Calculated properties

We ran GGA-PBEsol on SrAuZn2Sn in I4mm and found that its electronic DOS in a window of about ±0.2 eV centered on the Fermi energy is 0.366 states/eV per atom, its direction-averaged Drude plasma frequency is 5.421 eV, its Drude ħω_p (ab-plane component) is 5.041 eV, its ωp ∥ c is 6.110 eV, its direction-averaged ρλ is 14.59 10⁻¹⁶ Ω m² and its basal-plane ρλ is 15.32 10⁻¹⁶ Ω m². We ran PET-OMat-S (machine-learned potential) on Hf3TiSn8 in P422 and found that its bulk modulus B0 is 59 GPa. When Ba3SrTa2O9 in P-3m1 is calculated with r2SCAN meta-GGA, the cell volume per atom is 15.5 Å³ per atom. Experiment gives Ba3SrTa2O9 (P63/mmc) a volume of 16.34 Å³/atom (diffraction). We ran r²SCAN+D3(BJ) on ordered TiTe0.5Se2.5 in Pm and found that its electronic DOS in a window of about ±0.4 eV centered on the Fermi energy is 0.178 states/eV per atom, its frequency of the highest optical mode at Γ in the computed cell is 329.5 cm-1 and its ΔH_mix relative to TiSe3 (P21/m) and TiTe3 (P21/m) is 2.695 meV per atom. We ran RS-DDH on ScIn4GaN6 in C2/m and found that its calculated bandgap is 1.35 eV. When CaSnSeO6 in P312 is calculated with HSE06 hybrid DFT, the calculated bandgap is 4.23 eV. When RbLi2ScSb2 in P-3m1 is calculated with SG4, the Debye temperature (elastic) is 245.1 K. We ran SOGGA on Sr2MnSnO6 in I4/m and found that its formation energy per atom is -2.30 eV atom⁻¹.